DFT results

Crystal  Symmetry  System  lab value  Theory  Remark  Result
rhombohedral CsIF$_6$  R-3  -2% (10-10) biaxial strain  -  PET-MAD-S 1.6 (machine-learned potential)  -  volume 18 Å³ per atom
tetragonal BaLaNb$_2$O$_6$  P4/mmm  -  -  PBEsol  -  bulk modulus B 192 GPa
tetragonal Y$_2$LaInO  P4/mmm  -  -  r2SCAN  -  volume 23 Å³ per atom
cubic HfPtNiZn  F-43m  -1% (111) biaxial strain  -  PBEsol  without LO-TO splitting  highest-frequency Γ mode without LO–TO splitting 180 cm-1
orthorhombic TaW  Cmme  -  -  OFR2  -  N(E) within ~0.2 eV of E$_F$ 0.689 states/eV per atom; average band velocity magnitude at E$_F$ 5.905 10⁵ m/s
monoclinic Cs$_3$Bi$_3$Te$_2$SSe$_3$  Cm  -  -  HISS  doubtful  hole eff. mass (directional harmonic avg.) 1.082 mₑ
cubic Ba$_3$MgO  Pm-3m  -  -  LAK  -  enthalpy of formation -1.1 eV/atom
cubic BN  F-43m  [001] axis strained uniaxially by +2%  unstrained BN (zincblende, F-43m): refractive index 2.1 (300 K)  HSE06+BSE  -  refractive index n at 589 nm with electron-hole interaction 2.245
NaIF6  R-3  -  -  r2SCAN+D3(BJ)-ATM  -  computed band gap 4.0 eV
monoclinic Ga$_4$AlAs$_3$N$_2$  C2  -  -  r2SCAN+D4  doubtful  average high-frequency dielectric constant 9.766; polarization-averaged long-wavelength refractive index 3.125
orthorhombic LaZrNO$_2$  I2$_1$2$_1$2$_1$  -  -  r2SCAN+D3(BJ)  -  average high-frequency dielectric constant 6.010; polarization-averaged long-wavelength refractive index 2.452
orthorhombic La$_2$AgAu  Amm2  -  -  r2SCAN  doubtful  electron-phonon coupling strength λ 0.433
monoclinic ordered In$_{0.5}$Ga$_{0.5}$N  Cm  -  -  r2SCAN  -  bulk modulus B 162 GPa
monoclinic CdSnGeZnS$_4$  Pm  -  -  GW (G0W0@r2SCAN)  doubtful: differences from other cells or methods may come from unequal k-meshes, smearings or other settings  computed band gap 1.5 eV
cubic Ta$_3$Ru  Fm-3m  -  -  HSEsol  -  N(E) within ~0.2 eV of E$_F$ 0.514 states/eV per atom; average band velocity magnitude at E$_F$ 5.437 10⁵ m/s
CuHf2Sb3  P-4m2  -  volume 22.03 Å³/atom (diffraction)  r2SCAN  -  volume 22 Å³ per atom